Calculated properties

Task: estimate the EAM (force field) result for PtCu2Al (Cmmm) (remark: doubtful: it relaxed to a cell whose proportions differ from the given one's by over 8%).
Answer: volume 13.2 Å³/atom

Task: estimate the DFT (LDA) result for Ag6CTe (P-6m2).
Answer: volume 17.6 Å³/atom

Task: estimate the DFT-r2SCAN result for monoclinic ordered PtPdGe0.5Si1.5 (Pm, monoclinic) (uniaxial [100] strain of -3.6%).
Answer: volume 15.1 Å³/atom

Q: What does PET-OMAD-S+D3(BJ) (machine-learned potential) give for Ga3Al4As7 (R3m) (R3m order with 43% unlike pairs)?
A: The volume is 22.2 Å³/atom.

Task: estimate the MACE-MPA-0 (machine-learned potential) result for cubic MgNiTi4O8 (F-43m, cubic).
Answer: volume 11.2 Å³/atom

In experiments on TiH2 (I4/mmm), the volume is 7.25 Å³/atom (diffraction).
Task: estimate the DFT-r2SCAN result for ε-TiH2 (I4/mmm).
Answer: volume 7.1 Å³/atom

Task: estimate the DFT (LDA) result for hexagonal AlBNP (P-6m2, hexagonal) (P = 1 GPa).
Answer: volume 14.4 Å³/atom

In experiments on unstrained Pr2O3 (P321), the volume is 15.40 Å³/atom (diffraction).
Task: estimate the MACE-MPA-0 (machine-learned potential) result for A-type praseodymium sesquioxide (P-3m1, trigonal) (biaxial ε∥ = +1%, (10-10) plane).
Answer: volume 16.2 Å³/atom